Calculated properties

NiCu2Al in F-43m | PBEsol (remark: without LO-TO splitting) | ω_max(Γ): 315 cm^-1
sinoite (disilicon dinitride oxide), +3% strain applied along the [010] axis | PBEsol (remark: without LO-TO splitting) | ω_max(Γ): 1066 cm^-1
B2 MgY in Pm-3m | r2SCAN (remark: without LO-TO splitting) | ω_max(Γ): 229 cm^-1
delafossite CuGaO2 in R-3m, +2.4% uniaxial strain along [0001] | PBEsol (remark: without LO-TO splitting) | ω_max(Γ): 668 cm^-1 [lab value: unstrained CuGaO2 (rhombohedral delafossite, R-3m): highest zone-centre phonon = 729 cm⁻¹ (Raman spectroscopy)]
β-plumbic oxide | PBEsol (remark: without LO-TO splitting) | ω_max(Γ): 614 cm^-1 [lab value: highest zone-centre phonon = 653 cm⁻¹ (Raman)]
Sr2PbO3 in Immm | PBEsol (remark: without LO-TO splitting) | ω_max(Γ): 488 cm^-1
LaYO3 in P3m1, at 3 GPa | PBEsol (remark: without LO-TO splitting) | ω_max(Γ): 502 cm^-1
rock-salt magnesium monosulfide in Fm-3m | PBEsol (remark: without LO-TO splitting) | ω_max(Γ): 245 cm^-1 [lab value: highest zone-centre phonon = 240 cm⁻¹ (infrared spectroscopy)]
W3Nb2 in R-3m | PBEsol (remark: without LO-TO splitting) | ω_max(Γ): 250 cm^-1
Heusler TiCu2Al, under 4 GPa | PET-OMAD-S (machine-learned potential) (remark: without LO-TO splitting) | ω_max(Γ): 297 cm^-1
Ga4NAs3 in P-43m | PET-OMAD-S (machine-learned potential) (remark: without LO-TO splitting) | ω_max(Γ): 437 cm^-1
Nb2CSi in P-6m2 | PET-OMAD-S (machine-learned potential) (remark: without LO-TO splitting) | ω_max(Γ): 610 cm^-1